Computed values

MACE-MPA-0 (machine-learned potential) gives TaTiPb2O6 in P4/mmm, #123 an arithmetic mean of the Voigt and Reuss shear moduli of 70.29 GPa, a polycrystalline Young's modulus (Hill) of 183.6 GPa, an elastic constant C11 of 278.3 GPa, an elastic constant C12 of 112.8 GPa, an elastic constant C13 of 104.7 GPa and an elastic constant C33 of 228.8 GPa.
PBE gives AuSbS2 in C2/m, #12 (at 1 GPa) a largest Au–ligand distance in the first coordination shell of 2.585 Å and a volume change of -2.272 %.
r²SCAN predicts that Sn2Rb2O3 in R-3m, #166 (on the lattice of K2Sn2O3) (remark: without LO-TO splitting) has a highest optical phonon frequency at Γ of 723 cm-1.
LDA predicts that Ge7Si5 in Cm (remark: doubtful) has a CBM effective mass of 0.26 mₑ.
WC gives Al3Cu3Ni2 in C2/m, #12 (+3% biaxial strain in the (010) plane) a density of electronic states g(E) within roughly 0.2 eV on either side of the Fermi level of 0.339 states/eV per atom.
PBEsol gives MoHf2N3 in Immm, #71 a density of electronic states g(E) within roughly 0.2 eV on either side of the Fermi level of 0.370 states/eV per atom.
BLYP gives Sn2AuNi in P-3m1, #164 a density of electronic states g(E) within roughly 0.2 eV on either side of the Fermi level of 0.545 states/eV per atom and an average Fermi velocity of 6.499 10⁵ m/s.
PBEsol gives ReW2Ta in F-43m, #216 a ρ of 19.31 g cm⁻³, a mean distance to the closest neighbouring atom of 2.738 Å, an a of 6.323 Å and a mean Re-site bond distance (CN = 8) of 2.738 Å.
PBE0@PBE gives AlGaO3 in Cm, #8 (+3% uniaxial strain along [100]) a calculated band gap of 5.42 eV. Experiment gives AlGaO3 (alloy, R-3c) a band gap of 6.45 eV (film, XPS energy-loss onset).
rigid-ion Morse (force field) gives GeSi2O6 in C222, #21 (at 4 GPa) an average volume per atom of 14.5 Å^3/atom.
LDA predicts that Mn2CoFe2 in I4mm, #107 has a density of electronic states g(E) within roughly 0.2 eV on either side of the Fermi level of 1.323 states/eV per atom, a spin polarization around the Fermi energy of 28.70 % and a maximum local spin moment of 2.244 Bohr magnetons.
PBE predicts that Ru2YP2 in I4/mmm, #139 (-1% uniaxial strain along [001]) has a density of electronic states g(E) within roughly 0.2 eV on either side of the Fermi level of 0.376 states/eV per atom, a strain energy of 1.014 meV atom⁻¹ and a uniaxial stress (tension positive) of -2.114 GPa.
PBE gives ZrHfCN in R3m, #160 (-2% biaxial strain in the (0001) plane) a strain perpendicular to the (0001) plane of 1.209 %.
MACE-MPA-0 (machine-learned potential) gives In2Cu3ScO6 in C2/m, #12 (-2.25% uniaxial strain along [100], other dimensions held) a strain energy of 6.375 meV atom⁻¹ and a uniaxial stress (tension positive) of -6.620 GPa.
rSCAN gives an isolated sheet of SnGe3Se4 (+0.8% biaxial strain in its plane) (remark: doubtful: it relaxed to a cell whose proportions differ from the given one's by over 8%) a CBM depth below vacuum of 3.34 eV.
r2SCANh gives scheelite NbLaO4 a calculated lowest direct bandgap of 5.565 eV. Experimentally, NbLaO4 (monoclinic fergusonite, C2/c) has a band gap of 4.35 eV (powder, UV-vis diffuse reflectance).
SevenNet-0 (machine-learned potential) gives CrKO2 in C2/m, #12 an average volume per atom of 12.7 Å^3/atom. In experiments on CrKO2 (R-3m), the volume is 11.97 Å³/atom (diffraction).
TPSS gives an isolated sheet of Mo2WS6 (+3.6% biaxial strain in its plane) a calculated lowest direct bandgap of 0.849 eV.
PBEsol gives TiMoP in Pmn21 (-1.2% biaxial strain in the (001) plane) a largest Ti–ligand distance in the first coordination shell of 2.727 Å and a strain perpendicular to the (001) plane of 0.930 %.
CHGNet 0.3.0 (machine-learned potential) predicts that SnSi6C7 in R3m, #160 (+4.5% shear strain between [0001] and [1-100]) has a strain energy of 4.219 meV atom⁻¹ and a τ of 2.605 GPa.
r²SCAN predicts that Ba3SiSe in P3m1, #156 has an E_form of -0.97 eV per atom.
r²SCAN gives ferroelectric RbH2PO4 an E − E(P21/c) of -9.06 meV atom⁻¹.
PET-OMat-S (machine-learned potential) gives Al3CuAg in P2/m, #10 a compression modulus of 84 GPa.
LDA predicts that MgSn5O6 in Pm has a harmonic average of the effective mass of holes over crystal directions of 0.855 mₑ.